Simulation summary

RuMoSi (P-6m2, hexagonal) by r²SCAN → density of electronic states g(E) within roughly 0.4 eV on either side of the Fermi level 0.439 states/eV per atom
InNiCoSb (Pmn2_1, orthorhombic) by LAK (remark: doubtful: it includes the strain energy of another functional's geometry) → E_f 0.15 eV/atom
FeAlAg2Cl6I2 (P1, triclinic), (2+2) SL by r²SCAN → cell volume per atom 31.6 Å^3/atom
TiCoGe (Pnma) by HSE → density of electronic states g(E) within roughly 0.4 eV on either side of the Fermi level 0.455 states/eV per atom
Y6AsPTe4 (P2_1/m, monoclinic), (2+2) SL by GGA-PBEsol → cell volume per atom 26.3 Å^3/atom
Mn4ZrLa (Pmma, orthorhombic), (2+2) SL by GGA-PBEsol → net magnetization 0.66 μB/atom
BaSrOTe (Pma2), 2 + 2 superlattice by MACE-MPA-0+D3(BJ) (machine-learned potential) → cell volume per atom 29.4 Å^3/atom
Ni2Mn2Pt (P4/n, tetragonal), (2+2) SL by r²SCAN → power reflection coefficient at 589 nm 74.39 %, refractive index at 589 nm 2.784, extinction coefficient at 589 nm 5.400, refractive index at 193 nm 1.130, extinction coefficient at 193 nm 2.021
HgAsP (R3m, rhombohedral) by MACE-MPA-0 (machine-learned potential) → GH 10.12 GPa, Hill-averaged Young's modulus 26.21 GPa, elastic stiffness constant C11 77.69 GPa, elastic stiffness constant C12 30.86 GPa, elastic stiffness constant C13 10.40 GPa, elastic stiffness constant C33 12.58 GPa
PbSnTeSe (Pm), 1 + 1 superlattice by HSE → computed VBM–CBM gap 0.75 eV
PbAt2, sheet, bilayer, 0° twist, At over deeper-lying At by HISS+SOC → ionization energy 5.63 eV
Pd2Zr2Hf2AgMg (P4mm, tetragonal), (1+1) SL by PET-MAD-S 1.6 (machine-learned potential) → compression modulus 87 GPa
Ru2Pt5Pd5 (Pmmm, orthorhombic), (1+1) SL by LDA (VWN) → density of electronic states g(E) within roughly 0.4 eV on either side of the Fermi level 1.518 states/eV per atom
ordered FeCo2Al0.5Ga0.5 (P4/mmm, tetragonal), (1+1) SL by PBEsol+SOC → density of electronic states g(E) within roughly 0.4 eV on either side of the Fermi level 0.509 states/eV per atom, maximum local spin moment 2.744 Bohr magnetons, maximum absolute m_orb over all atomic sites 0.052 Bohr magnetons
A15 Mo3Sn (Pm-3n) by GGA-PBEsol → cell volume per atom 16.2 Å^3/atom
TaYN2 (P6_3/mmc, hexagonal) by r²SCAN → E_f -1.68 eV/atom
RuCo3Y2Si2Ge2 (Pmm2, orthorhombic), (1+1) SL by r²SCAN (remark: doubtful) → net magnetization 0.09 μB/atom
ordered Mg0.75Zn0.25Se0.5Te0.5 (Pmm2, orthorhombic) by GGA-PBEsol → effective mass of electrons 0.17 m0
ordered NbMo2.5W2.5 (P2/c, monoclinic), (2+2) SL by r²SCAN → crystal density 13.63 g/cc, mean nearest-neighbour distance 2.732 Å, cell parameter a 6.353 Å, b 6.366 Å, c 10.07 Å, lattice parameter β (conventional cell) 108.5 deg
Zn4S2TeSe (I-4), 1 + 1 superlattice by HSE → crystal density 4.850 g/cc, mean nearest-neighbour distance 2.411 Å, cell parameter a 5.677 Å, c 11.31 Å, mean Se–neighbor distance (4 nearest neighbors) 2.486 Å, mean Te–neighbor distance (4 nearest neighbors) 2.611 Å
NaLiSc2S4 (P3m1), 1 + 1 superlattice by r²SCAN → onset energy of strong light absorption (abs. coeff. 10/μm) 2.864 eV, power reflection coefficient at 589 nm 22.43 %, refractive index at 589 nm 2.800, extinction coefficient at 589 nm 0.000, refractive index at 193 nm 1.764, extinction coefficient at 193 nm 1.675
Ga2WNb2Ta (P4mm, tetragonal), (1+1) SL by GGA-PBEsol → power reflection coefficient at 589 nm 51.26 %, refractive index at 589 nm 3.803, refractive index at 193 nm 1.710, extinction coefficient at 193 nm 2.791
YFeC2 (Cc) by r²SCAN → density of electronic states g(E) within roughly 0.4 eV on either side of the Fermi level 0.548 states/eV per atom
BiRu3Ti2Sb (R3m, rhombohedral), (2+2) SL by GGA-PBEsol (remark: doubtful: the gap is so narrow that the bands may be inverted) → effective mass of electrons 0.71 m0
In2CaSr2Sb4 (C2/m, monoclinic) by HSE → density of electronic states g(E) within roughly 0.4 eV on either side of the Fermi level 0.106 states/eV per atom
MgCaSbI, sheet, two monolayers stacked with a 180° twist, iodine above iodine by r²SCAN → computed Eg (direct) 2.625 eV
Ti2AgAu (Pmm2), 3 + 3 superlattice by GGA-PBEsol → density of electronic states g(E) within roughly 0.4 eV on either side of the Fermi level 1.149 states/eV per atom, spin polarization near the Fermi level 3.74 %, maximum local spin moment 0.444 Bohr magnetons
Zr3Hf3Ge2N (P31m, trigonal), (1+1) SL by HSE → E_f -0.52 eV/atom
InAgPt2 (P4/mmm, tetragonal) by MACE-MPA-0 (machine-learned potential) → cell volume per atom 17.2 Å^3/atom
fluorite-type Al2Pt by SCAN+rVV10 → E_f -1.16 eV/atom [experiment: formation enthalpy = -252 kJ/mol (quoted from the de Boer and Pretorius compilations)]
TiVB2 (P21/c), 2 + 2 superlattice by vdW-DF2 → density of electronic states g(E) within roughly 0.4 eV on either side of the Fermi level 0.446 states/eV per atom
CoPt2W (Cmcm, orthorhombic) by GGA-PBEsol → E_f -0.21 eV/atom